With DFT (r2SCAN), we obtain for Nb4O9 (space group P4/m) a density of 4.11 g/cm³, an energy above competing phases of 140 meV/atom and a cohesive energy of 6.65 eV/atom.
Calculations on SrIrSb (space group Pnma) with r2SCAN+rVV10 yield a bulk modulus of 98 GPa.
Calculations on AlWO3(OH)3 (space group P63) with the RPA on parting layers (on PBEsol's orbitals, with r2SCAN+rVV10's spacing and relaxation) yield an exfoliation energy by the RPA of 49.0 meV/Å².
With DFT (r2SCAN), we obtain for RbCa3Nb4O13 (space group Pmc21) (no spin) a volume of 13.8 Å³ per atom.
With DFT (r2SCAN), we obtain for MgGaAlO4(001) (space group Imma) (remark: may be polar) a surface energy of 2.26 J/m².
With DFT-PBEsol, we obtain for Y3RhSb3 (space group P3m1) a volume of 26.3 Å³ per atom.
With DFT (r2SCAN), we obtain for TiV2C2 (space group Immm) a formation energy of -0.73 eV per atom.
Calculations on Hf2ZrN (space group P6_3/mmc) with DFT (r2SCAN) yield a formation energy of -0.96 eV per atom.
Calculations on Al12C5S8(512) (space group I-4) with r2SCAN+rVV10 yield a surface energy of 1.56 J/m².
Calculations on TcSi23O47F (space group P1) with DFT (r2SCAN) yield a density of 2.74 g/cm³, an energy above competing phases of 51 meV/atom and a cohesive energy of 6.37 eV/atom.
With DFT (r2SCAN), we obtain for a (001) slab of Al15Sn8O28(PO4) (space group P1) (remark: may be polar) a surface energy of 0.82 J/m².
With DFT (r2SCAN), we obtain for L12 ZrPt3 a density of 17.27 g/cm³, an energy above competing phases of 14 meV/atom, a cohesive energy of 6.77 eV/atom and a states at Fermi level of 0.11 per eV per atom.
Calculations on strontium zinc tungstate(10-2) (space group P2_1/c) with DFT (r2SCAN) yield a surface energy of 1.11 J/m².
Calculations on SmMgSi (space group I4/mmm) with DFT (r2SCAN) (remark: 4f levels left out) yield a calculated band gap of 0.00 eV.
With DFT (r2SCAN), we obtain for Hf2NiGe2PS (space group P-3m1) a volume of 18.8 Å³ per atom.
Calculations on orthorhombic TiNiSi(210) (space group Pnma) (no spin) with DFT (r2SCAN) yield a work function of 4.61 eV.
With DFT (r2SCAN), we obtain for the (100) surface of Ag2Al2O5 (space group C2/m) a surface energy of 0.30 J/m².
Calculations on scheelite-type zirconium silicate with DFT (r2SCAN) yield a bulk modulus of 246 GPa. Measurements on ZrSiO4 (phase not stated) find a bulk modulus of 228 GPa.
With hybrid DFT (HSE06), we obtain for Li3Ba2AgTe4 (space group Pmc2_1) a calculated band gap of 2.27 eV.
Calculations on gallium(III) oxide (space group P6_1) with DFT (r2SCAN) yield a volume of 13.4 Å³ per atom. Experimentally, Ga2O3 (C2/m) has a volume of 10.44 Å³/atom (273 K, diffraction).
Calculations on Li4Ca3Si2N6 (space group C2/c) with DD-r2SCANH yield a calculated band gap of 4.76 eV.
Calculations on Li3La(CN2)3 (space group R3c) with an estimate of Ce³⁺'s light (r2SCAN+U ΔSCF and a learned potential's force constants, scaled to measurement) yield an estimated energy of Ce³⁺'s 5d-4f emission of 2.97 eV.
Calculations on Sc5Zr2B13(50-4) (space group Pm) with DFT (r2SCAN) yield a surface energy of 2.66 J/m².
Calculations on Cd2ZnPSCl (space group Cc) with DFT (r2SCAN) yield a volume of 25.0 Å³ per atom.
With DFT (r2SCAN), we obtain for Cu3Pt3Ru4Ir2O24 (space group P2) a calculated band gap of 0.00 eV.
Calculations on Cu3AuGaAl3O8 (space group R-3m) with DD-r2SCANH with spin-orbit coupling yield a calculated band gap of 3.20 eV.
With r2SCAN+rVV10, we obtain for B14As3P11 (space group C2) a magnetic moment of 0.00 μB per atom.
With DFT (r2SCAN), we obtain for barium aluminate (space group P6_3/mcm) an electronic permittivity of 2.93, a lowest optical vibration at Γ of 45 cm⁻¹ and a highest vibration at Γ, with the longitudinal shift of 1005 cm⁻¹.
Calculations on V7O8 (space group Cm) with r2SCAN+U yield a volume of 10.3 Å³ per atom.
Calculations on PtAlSi(331) (space group F-43m) with DFT-PBEsol yield a surface energy of 1.50 J/m².
Calculations on CaZn(AsO4)(OH) (space group P212121) with DFT (r2SCAN) yield a shear modulus of 48 GPa and a Young's modulus of 122 GPa.
With DFT-PBEsol, we obtain for Sc8C5F3 (space group P-4m2) a density of 3.99 g/cm³, an energy above competing phases of 48 meV/atom and a states at Fermi level of 0.20 per eV per atom.